DFT results

We ran HSE06 on Cu₂TaNbS₆ [No. 26] and found that its theoretical smallest direct gap is 1.088 eV. When beta-Hg₂MoO₄ (+2.4% uniaxial strain along [001]) is calculated with HSE06@PBE, the theoretical smallest direct gap is 2.943 eV. We ran LDA (VWN) on AgBiNCl [No. 160] and found that its theoretical smallest direct gap is 1.292 eV. We ran HSE06 on LiAlTe2 [I-42d] (on the lattice of LiGaTe2) and found that its theoretical smallest direct gap is 3.211 eV. When Zr₂TiGeO₈ [No. 8] (-1.2% biaxial strain in the (010) plane) is calculated with r2SCAN, the theoretical smallest direct gap is 3.498 eV. We ran PBEsol+D3 on GeSiO₄ [No. 18] and found that its theoretical smallest direct gap is 3.306 eV. When rocksalt PbSe [No. 225] is calculated with HSEsol, the theoretical smallest direct gap is 0.613 eV. In the lab, it shows a smallest direct gap of 0.29 eV (rocksalt, 300 K, direct). When B1 PbTe is calculated with B3PW91, the theoretical smallest direct gap is 1.569 eV. In experiments on PbTe (Fm-3m), the smallest direct gap is 0.32 eV (rocksalt, 300 K, direct). When half-Heusler TiNiSi (-0.8% uniaxial strain along [111]) is calculated with GW (G0W0@PBE), the theoretical smallest direct gap is 2.015 eV. When Ga3P2As [P3m1] is calculated with PBE, the theoretical smallest direct gap is 1.252 eV. We ran PBE0@PBE on KNaNb₂O₆ [No. 146] and found that its theoretical smallest direct gap is 4.924 eV. When LiCaLaHf₃O₉ [No. 156] is calculated with r2SCAN, the theoretical smallest direct gap is 4.134 eV. When orthorhombic ZnGeN2 [Pna21] (+3% biaxial strain in the (001) plane) is calculated with HSE06@PBE, the theoretical smallest direct gap is 2.816 eV. Measurements on unstrained ZnGeN2 (Pna21) find a band gap of 3.2 eV (powder, diffuse reflectance at room temperature). When Ba₂TiZrO₆ [No. 123] (at 12 GPa) is calculated with r2SCAN, the theoretical smallest direct gap is 2.626 eV. We ran GW (G0W0@PBEsol) on RuFeS₄ [No. 10] (+1.5% biaxial strain in the (010) plane, other dimensions held) and found that its theoretical smallest direct gap is 0.947 eV. When In3AlO6 [R3] (+1.6% biaxial strain in the (0001) plane) is calculated with LDA, the theoretical smallest direct gap is 1.358 eV. We ran HSE06 on InAlO₃ [No. 167] and found that its theoretical smallest direct gap is 3.751 eV. When InGaN₂ [No. 8] (-0.8% uniaxial strain along [100]) is calculated with PBE0@PBE, the theoretical smallest direct gap is 1.886 eV. Measurements on In0.5Ga0.5N (alloy, wurtzite, P63mc) find a band gap of 1.75 eV (film, 295 K, optical absorption). We ran HSE06@PBE on a sheet of As2S3 (+2% uniaxial strain in its plane, at right angles to a shortest lattice vector) and found that its theoretical smallest direct gap is 3.028 eV. When FeSi-type OsSi [P213] is calculated with PBE, the theoretical smallest direct gap is 0.584 eV. Experiment gives OsSi (P213) a band gap of 0.34 eV (direct). When Ba₂TiSnO₆ [No. 123] is calculated with HSEsol, the theoretical smallest direct gap is 3.393 eV. We ran HSE06@PBE on Cd6S2SeTe3 [Cm] (+2% biaxial strain in the (001) plane, other dimensions held) and found that its theoretical smallest direct gap is 1.283 eV. We ran HSE06@PBE on rhombohedral K2Sn2O3 [R-3m] and found that its theoretical smallest direct gap is 1.889 eV. When Na₂SrSiS₄ [No. 121] is calculated with HSE06@PBE, the theoretical smallest direct gap is 4.207 eV. In experiments on Na2SrSiS4 (R3c), the band gap is 3.87 eV (powder, 295 K, diffuse reflectance). We ran HSE06@PBE on rutile GeO₂ and found that its theoretical smallest direct gap is 2.953 eV. Experimentally, it has a band gap of 4.6 eV (rutile, single crystal, spectroscopic ellipsometry). We ran HSE06@PBE on InGa₂P₃ [No. 44] (at 4 GPa) and found that its theoretical smallest direct gap is 2.414 eV. We ran GW (G0W0@PBE) on LuF3 [P-3m1] (remark: doubtful) and found that its theoretical smallest direct gap is 7.557 eV. When Ga3AlAs4 [P3m1] (+1.5% uniaxial strain along [0001], other dimensions held) is calculated with PBEsol, the theoretical smallest direct gap is 0.459 eV. When Ga0.75Al0.25As (alloy, F-43m) is measured, the band gap is 1.81 eV (film, 300 K, direct, reflectivity). When Y6InAlN8 [C2/m] (+0.75% uniaxial strain along [100]) is calculated with HSE06+D3(BJ)-ATM, the theoretical smallest direct gap is 1.774 eV. We ran PBE on Li₂BiNbO₆ [No. 38] (-1.5% uniaxial strain along [010]) and found that its theoretical smallest direct gap is 0.393 eV. When InGa₂Al₃As₆ [No. 8] (-1.5% biaxial strain in the (001) plane, other dimensions held) is calculated with HSE06@PBE, the theoretical smallest direct gap is 1.504 eV. We ran WC on Y₆ScInN₈ [No. 10] (+1% biaxial strain in the (001) plane) and found that its theoretical smallest direct gap is 0.439 eV.